Simulation summary

When AlB5N6 (space group Amm2) (at 6 GPa) is calculated with rev-vdW-DF2, the volume is 8.8 Å³ per atom.
We ran PET-OMAD-S+D3(BJ) (machine-learned potential) on ilmenite-type ZnTiO3 (space group R-3) and found that its volume is 10.0 Å³ per atom.
We ran mBJ on NaOH (sodium hydroxide) (space group Pbcm) and found that its electron effective mass is 0.59 electron masses.
When SrCaZr2O6 (space group Imm2) is calculated with GGA-PBE, the density is 4.904 g/cm³, the mean distance to the nearest neighbour is 2.166 Å, the lattice constant a is 5.838 Å, the lattice constant b is 8.143 Å, the lattice constant c is 5.786 Å and the shortest distance from Zr to another atom is 2.096 Å.
In experiments on NaCuO (I4/m), the volume is 15.31 Å³/atom (diffraction). We ran MACE-MPA-0 (machine-learned potential) on NaCuO (space group P4/mmm) and found that its volume is 15.0 Å³ per atom.
When cubic rubidium magnesium fluoride is calculated with GGA-PBEsol, the volume is 13.4 Å³ per atom.
We ran GGA-PBE on NbW2PdSi5 (space group Cm) (on the lattice of NbW2GeSi5) and found that its theoretical band gap is 0.00 eV.
When Sc5In2N7 (space group Immm) (-2.4% uniaxial strain along [100], other dimensions held) is calculated with PET-OMAD-S (machine-learned potential), the energy relative to the unstrained cell is 8.574 meV/atom and the uniaxial stress, positive in tension is -10.22 GPa.